| formula | space group | case | functional | remark | result | experiment |
|---|---|---|---|---|---|---|
| MgScAgNi | #216 | - | HISS | - | bulk elastic modulus 88 GPa | - |
| Sn2Si7Ge | #8 | - | HSE06 | - | harmonic mean of the directional hole effective masses 0.183 m₀; mixing enthalpy with respect to C2/m SnSi4 and C2/m SnGe4 6.405 meV atom⁻¹ | - |
| CsRbSe | #216 | cell parameters taken from CsRbTe | HSE06 | - | computed min. direct gap 2.514 eV | - |
| NbAu | #67 | - | PET-MAD-S 1.6 (machine-learned potential) | - | mean atomic volume 18 Å³ per atom | - |
| CuBr3 | #166 | - | HSE06 | - | mean atomic volume 27 Å³ per atom | - |
| PbCO2Cl | #12 | -2% biaxial strain parallel to (010) | MN15 | - | computed min. direct gap 6.113 eV | - |
| VCu | #221 | - | MS1 | - | mean atomic volume 13 Å³ per atom | - |
| TiSi4C5 | #82 | - | PBEsol | - | C33 321.6 GPa; C44 149.8 GPa; Poisson's ratio (Voigt–Reuss–Hill average) 0.264; speed of sound (longitudinal, polycrystalline) 10.38 km/s; transverse elastic wave velocity in the polycrystal 5.881 km/s; Debye characteristic temperature from elastic data 879.8 K | - |
| InB3N4 | Pm | - | PET-MAD-S 1.6 (machine-learned potential) | - | Hill shear modulus 117.2 GPa; aggregate Young's modulus Y (VRH) 300.3 GPa; Poisson's ratio (Voigt–Reuss–Hill average) 0.281; speed of sound (longitudinal, polycrystalline) 8.887 km/s; transverse elastic wave velocity in the polycrystal 4.907 km/s; Debye characteristic temperature from elastic data 792.6 K | - |
| Sr4AgAs | #10 | cell parameters taken from Ba4AgAs | HSE06+D3(BJ) | - | lowest optical phonon frequency at Γ (imaginary shown as negative) 40.33 cm^-1 | - |
| Ba2Te2SeS | P1 | +2.4% biaxial strain in the (001) plane, other dimensions held | HSE06 | without LO-TO splitting | maximum zone-center phonon frequency (no LO-TO splitting) 314 cm^-1 | - |
| NaMgVO4 | #63 | - | SCAN | - | harmonic mean of the directional hole effective masses 2.752 m₀ | - |
| LuAsO4 | #125 | - | RS-DDH | - | computed band-gap energy 6.0 eV | - |
| Rh2Cu3Al3 | P-62m | - | SevenNet-l3i5 (machine-learned potential) | - | Hill shear modulus 37.17 GPa; aggregate Young's modulus Y (VRH) 102.1 GPa; C11 165.9 GPa; C12 119.0 GPa; C13 106.7 GPa; C33 218.1 GPa | - |
| K2NiF4-type Rb2ZnF4 | - | - | HSE06 | - | computed band-gap energy 6.7 eV | - |
| Ta5Mo2 | #166 | - | PBEsol | - | mean atomic volume 17 Å³ per atom | - |
| Zr6CN5 | #155 | - | r²SCAN | - | E_form -1.3 eV/atom | - |
| Mo | #229 | - | PBEsol | - | N(E) within ~0.2 eV of EF 0.626 states/eV per atom; average Fermi velocity 7.946 10⁵ m/s; Drude ħω_p (rms average over x, y and z) 8.808 eV; ρ0λ averaged over transport directions 5.900 10⁻¹⁶ Ω m² | plasma energy = 7.2 eV (295 K, Drude fit); Mo (Im-3m): product of resistivity and mean free path = 7.7 10⁻¹⁶ Ω m² (film, 295 K, by Fuchs' model, Fuchs-Sondheimer fit of resistivity against thickness) |
| RhNi3 | I4/mmm | on the lattice of CoNi3 | HSE06 | - | computed band-gap energy 0.0 eV | - |
| Sn2SeTe | #25 | - | r²SCAN | - | E_form -0.3 eV/atom | - |
| TaWSe3Te | #156 | - | r2SCAN+D3(BJ) | - | computed band-gap energy 0.0 eV | - |
| TiPtSi | P63mc | on the lattice of TiCoSi | r2SCAN-L | - | N(E) within ~0.2 eV of EF 0.347 states/eV per atom | - |
| Ti2TaPd3Ge3 | #38 | - | PBEsol | - | mean atomic volume 15 Å³ per atom | - |
| TiV2MoO6 | #146 | -1.2% biaxial strain parallel to (11-20) | PET-OMat-S (machine-learned potential) | without LO-TO splitting | maximum zone-center phonon frequency (no LO-TO splitting) 632 cm^-1 | - |